cubic spinel zinc gallium oxide
functional: PBEsol
ΔHf: -1.86 eV/atom

K3V5O14 (space group P31m)
functional: r2SCANh
ΔHf: -2.55 eV/atom

tetragonal Co₂₄Pt₅ (space group I4/m, tetragonal)
functional: r²SCAN
ΔHf: -0.03 eV/atom

trigonal BaSnTeO₆ (space group P312, trigonal)
functional: HSE06+D3
ΔHf: -1.90 eV/atom

chalcopyrite copper thiogallate
functional: r²SCAN
ΔHf: -0.71 eV/atom

orthorhombic Sc₅As₄S (space group Immm, orthorhombic)
functional: r²SCAN
ΔHf: -1.72 eV/atom

CaLu2Co9 (space group R-3m)
functional: r²SCAN
ΔHf: -0.07 eV/atom

monoclinic NaCrO(AsO₄) (space group C2/c, monoclinic)
functional: r2SCAN+U
ΔHf: -1.88 eV/atom

orthorhombic silicon(IV) selenide
functional: r2SCAN+rVV10
ΔHf: -0.49 eV/atom
measured: formation enthalpy = -180 kJ/mol (298 K, thermochemical tables)

cubic Ca₆VO₈ (space group Fm3̄m, cubic)
functional: r2SCAN+U
ΔHf: -3.15 eV/atom

chalcopyrite silver indium ditelluride
functional: r²SCAN
ΔHf: -0.38 eV/atom
measured: formation enthalpy = -115.1 kJ/mol (powder, 298 K, solid-state EMF at 420-489 K)

MgHgSeS (space group P3m1)
functional: r2SCAN+rVV10
ΔHf: -0.84 eV/atom

monoclinic SnW₂O₈ (space group P2/c, monoclinic)
functional: r²SCAN
ΔHf: -2.12 eV/atom

rhombohedral Fe₆ZnInN₂ (space group R3̄m, rhombohedral)
functional: r²SCAN
ΔHf: -0.01 eV/atom

orthorhombic ZrVAs (space group Pnma, orthorhombic)
functional: r²SCAN
ΔHf: -0.97 eV/atom

monoclinic AgInSeS (space group Cc, monoclinic)
functional: r2SCAN+rVV10
ΔHf: -0.53 eV/atom

monoclinic Mn₂CrO₄ (space group C2/c, monoclinic)
functional: r²SCAN
ΔHf: -2.22 eV/atom

ThSiO4 (space group P21/c)
functional: r²SCAN
ΔHf: -3.61 eV/atom
measured: formation enthalpy = -2111 kJ/mol (by oxide melt solution calorimetry)

rhombohedral Tb₂PtAl₆Si₄ (space group R3̄m, rhombohedral)
functional: r²SCAN
ΔHf: -0.59 eV/atom

orthorhombic Ag₂S₃ (space group Fdd2, orthorhombic)
functional: r²SCAN
ΔHf: 0.00 eV/atom

orthorhombic Ba₂Ni₃N₂ (space group Aea2, orthorhombic)
functional: r²SCAN
ΔHf: -0.49 eV/atom

Rb2TiSi3O9 (space group P63/m)
functional: r²SCAN
ΔHf: -2.97 eV/atom

orthorhombic CaAu₂Si (space group Cmcm, orthorhombic)
functional: r²SCAN
ΔHf: -0.59 eV/atom

La4IrO7 (space group C2/m)
functional: r²SCAN
ΔHf: -3.15 eV/atom

CdInSbTe (space group R3m)
functional: HSE06+D3
ΔHf: -0.28 eV/atom

orthorhombic Zn₂VN₃ (space group Cmc2₁, orthorhombic), non-spin-polarized
functional: HSE06
ΔHf: -0.49 eV/atom

orthorhombic V₄BC₂ (space group Cmcm, orthorhombic)
functional: r²SCAN
ΔHf: -0.65 eV/atom

tetragonal Bi₂OSe₂ (space group P4/nmm, tetragonal)
functional: HSE06+D3
ΔHf: -0.68 eV/atom

orthorhombic CaPtIn (space group Pnma, orthorhombic)
functional: r²SCAN
ΔHf: -0.94 eV/atom

monoclinic Na₃Zn₂SbO₆ (space group C2/m, monoclinic)
functional: HSE06
ΔHf: -1.63 eV/atom

cubic BeTe (beryllium telluride) (space group F4̄3m, cubic)
functional: r2SCAN+rVV10
ΔHf: -0.46 eV/atom

L12 LaPd₃
functional: r²SCAN
ΔHf: -0.82 eV/atom